DFT results

Ga$_{2}$Te$_{5}$ [I4/m, tetragonal], +1.2% uniaxial deformation along [001]; TASK; calculated electronic band gap 1.73 eV [measured: Ga2Te5 (I4/m): smallest direct gap 1.36 eV (film, optical absorption corrected for scattering)]
LaPbO$_{2}$Br [I4mm, tetragonal], -1% biaxial strain parallel to (001); PBEsol; calculated minimum direct energy gap 3.162 eV
Ca3La2 [C2/m]; r2SCAN; mean density of states in a window of roughly ±0.4 eV centred on E$_{F}$ 1.271 states/eV per atom
RbNa$_{2}$H$_{3}$ [Immm, orthorhombic]; r2SCAN; calculated electronic band gap 3.54 eV